[rigid-ion Morse (force field)] orthorhombic BaAl2O4 (barium aluminate) (space group Ama2), -1% biaxial strain in the (001) plane: energy relative to the unstrained cell = 1.541 meV/atom, mean in-plane stress, positive in tension = -1.713 GPa
[HSE06+D3(BJ)] orthorhombic Sb2OS2 (antimony oxysulfide) (space group Cmc2_1): calculated band gap = 1.27 eV
[HISS] orthorhombic Al2Ir3Mn3Ta3Tl (space group Imm2), -0.75% biaxial strain in the (001) plane: calculated band gap = 1.35 eV
[PBEsol] CdAl2SeTe3 (space group P1), -1.5% uniaxial strain along [010]: static dielectric constant = 10.6
[r2SCAN+rVV10] tetragonal Mn-Ir compound MnIr8 (space group I4/mmm): density of states within about 0.2 eV of the Fermi level = 0.747 states/eV per atom, spin polarisation near the Fermi level = 4.10 %, largest spin moment on one atom = 3.322 μB
[rSCAN] silicon-III, at 8 GPa: calculated band gap = 0.00 eV; vs lab value: Si (BC8, Ia-3) at ambient pressure: band gap 0.03 eV (direct)
[PET-OMat-S (machine-learned potential)] L10 IrTa: volume = 16.1 Å³/atom; vs lab value: IrTa (Pmma): volume 15.47 Å³/atom (diffraction)
[LAK] MgGa2 (space group P6/mmm): calculated band gap = 0.00 eV
[r2SCAN+rVV10] 1T-manganese diselenide, +2.25% biaxial strain in the (0001) plane: density of states within about 0.2 eV of the Fermi level = 0.267 states/eV per atom, mean Fermi velocity = 4.895 10⁵ m/s, spin polarisation near the Fermi level = 76.87 %, largest spin moment on one atom = 3.524 μB, energy relative to the unstrained cell = 6.665 meV/atom, mean in-plane stress, positive in tension = 2.240 GPa; vs lab value: unstrained MnSe2 (cubic, Pa-3): ordered moment 5 μB (for Mn, 4.2 K)
[MS-B86bl] Hf2NSn MAX phase: calculated band gap = 0.00 eV
[PBEsol] Pt2Pd3 (space group I4/mmm): bulk modulus = 238 GPa
[PET-OMAD-S (machine-learned potential)] rhombohedral AsTe2Tl (space group R3m): formation energy = -0.10 eV/atom
[HSE06] triclinic Al2Na2S3Se (space group P1): calculated band gap = 4.23 eV
[PBEsol] B2 MnPd (space group Pm-3m), +2% biaxial strain in the (110) plane, other dimensions held (remark: not the ground state): calculated band gap = 0.00 eV; vs lab value: unstrained MnPd (P4/mmm): band gap 0 eV (metallic, no gap)
[r²SCAN] orthorhombic barium copper sulfide (Ba2Cu3S5) (space group Cmmm), +3% biaxial strain in the (001) plane: lowest optical phonon at the zone centre (negative if imaginary) = -51.01 cm⁻¹
[PBEsol] elpasolite-type AgCs2F6K (remark: doubtful: the cells may be in different spin or electronic states, so their differences needn't come from the stated change; without LO-TO splitting): highest zone-center phonon frequency = 443 cm-1
[MACE-MPA-0 (machine-learned potential)] tetragonal AsO2Y2 (space group I4/mmm): volume = 18.4 Å³/atom
[HSE06+D3] orthorhombic CO2 (carbon dioxide) (space group Pnma), at 2 GPa: lowest optical phonon at the zone centre (negative if imaginary) = 56.13 cm⁻¹
[r2SCAN+rVV10] tetragonal yttrium gold phosphide (YAuP2) (space group I-4m2): density of states within about 0.2 eV of the Fermi level = 0.250 states/eV per atom, mean Fermi velocity = 5.081 10⁵ m/s
[WC] tetragonal Y-Ag-Zn compound Y4AgZn (space group P4/mmm): volume = 25.3 Å³/atom
[r2SCAN+SOC] Li2ZnSiS4 (space group I-42m): hole mass (harmonic mean over directions) = 1.203 m_e
[HISS] trigonal lanthanum aluminum silicide (LaAl2Si2) (space group P-3m1), +2% biaxial strain in the (0001) plane: volume = 22.1 Å³/atom
[HSE12s] rhombohedral Fe-Ni-In compound Fe2Ni2In (space group R-3m) (remark: doubtful): volume = 14.1 Å³/atom
[revTPSS] orthorhombic lutetium ruthenium rhodium boride (LuRu2RhB2) (space group Cmmm): density of states within about 0.2 eV of the Fermi level = 0.517 states/eV per atom